1. CaSr4Se3S2 (space group Cm): PET-OMat-S (machine-learned potential) polycrystalline shear modulus in the Voigt-Reuss-Hill approximation 29.56 GPa, VRH Young's modulus 72.63 GPa, VRH Poisson's ratio 0.229, speed of sound (longitudinal, polycrystalline) 4.608 km/s, aggregate shear-wave velocity VS 2.734 km/s, elastic Debye temperature θD 293.3 K
2. KTlGe (space group P-6m2): GGA-PBEsol ΔEf -0.02 eV atom⁻¹
3. BaSr3Au4Sn2 (space group C2): DFT-LDA (remark: doubtful: it includes the strain energy of another functional's geometry) ΔEf -0.75 eV atom⁻¹
4. Y2Rh2In (space group Immm): GGA-PBEsol B0 112 GPa
5. MgZnSeS (space group P1), (001) biaxial strain, ε = -2.4%: r²SCAN unit-cell parameter a 3.755 Å, lattice parameter b 6.083 Å, unit-cell parameter c 7.845 Å, calculated density 3.851 g/cm3, mean nearest-neighbor separation 2.385 Å, minimum first-shell coordination distance d_min of S 2.311 Å
6. Bi4TeSO12 (space group C222): MACE-MPA-0+D3(BJ) (machine-learned potential) (remark: doubtful: the cell is unstable against strain in DFT) polycrystalline shear modulus in the Voigt-Reuss-Hill approximation 33.49 GPa, VRH Young's modulus 92.53 GPa, VRH Poisson's ratio 0.382, speed of sound (longitudinal, polycrystalline) 4.749 km/s, aggregate shear-wave velocity VS 2.077 km/s, elastic Debye temperature θD 288.9 K
7. HfTiSi2C4 (space group P3m1): GGA-PBEsol softest optical mode frequency at q = 0 (negative if unstable) 32.80 cm^-1
8. SnPbCl4 (space group P-1): SevenNet-l3i5 (machine-learned potential) ΔEf -1.12 eV atom⁻¹
9. Sc2Ag2C (space group R-3m): vdW-DF2 (remark: doubtful: it includes the strain energy of another functional's geometry) ΔEf -0.40 eV atom⁻¹
10. MgSO4 (space group I-4), [001] axis strained uniaxially by +0.5%: B1WC calculated lowest direct band-gap energy E_dir 7.439 eV, E(ε) − E(0) 0.033 meV atom⁻¹, tension-positive uniaxial stress 0.082 GPa
11. Cd3HgSn4S4 (space group Cm), +2% uniaxial strain along [001]: HSE electronic density of states near the Fermi level (within about 0.4 eV) 0.154 states/eV per atom, E(ε) − E(0) 0.856 meV atom⁻¹, tension-positive uniaxial stress 0.492 GPa
12. MgS (space group I-4m2), on the lattice of MnS: HSE maximum zone-centre phonon frequency ω_max of the modelled cell 349.4 cm^-1
13. TiZn5 (space group P2/m): SOGGA electronic density of states near the Fermi level (within about 0.4 eV) 0.448 states/eV per atom
14. GaNbO4 (space group C2/m), (001) biaxial strain, ε = -1.5%: r2SCAN+D3(BJ)-ATM cell volume per atom 12.2 Å³ per atom; vs experimental value: unstrained GaNbO4 (C2): volume = 12.59 Å³/atom (diffraction)
15. CuAsO4 (space group I-4): HSE calculated Eg 2.29 eV
16. Pb4SnTe5 (space group C2/m): GFN1-xTB (tight binding) B0 98 GPa
17. zincblende ZnO: PBEsol0 cell volume per atom 11.5 Å³ per atom; vs experimental value: ZnO (P63mc): volume = 11.90 Å³/atom (293 K, diffraction)
18. BaLaCoSe4 (space group I4mm): AM05 ΔEf -1.32 eV atom⁻¹
19. Li3AuSe2 (space group R-3c): r²SCAN cell volume per atom 19.6 Å³ per atom
20. SrPt3Ga2 (space group P6/mmm): rev-vdW-DF2 calculated Eg 0.00 eV
21. Be8SeO7 (space group P3m1): r²SCAN calculated density 3.404 g/cm3, mean nearest-neighbor separation 1.687 Å, unit-cell parameter a 5.696 Å, unit-cell parameter c 4.566 Å, average nearest-neighbor distance around O (CN = 4) 1.700 Å, average nearest-neighbor distance around Se (CN = 4) 2.044 Å
22. Cs3F2Cl (space group P-3m1): WC softest optical mode frequency at q = 0 (negative if unstable) 41.47 cm^-1
23. ScTi5W2Zn4 (space group I4/mmm): r2SCAN+D3(BJ)-ATM ΔEf -0.21 eV atom⁻¹
24. SrAs2SeS3 (space group P1): AM05 (remark: doubtful: it includes the strain energy of another functional's geometry) ΔE_mix vs. P1 SrAs2S4 and P1 SrAs2Se4 -3.476 meV atom⁻¹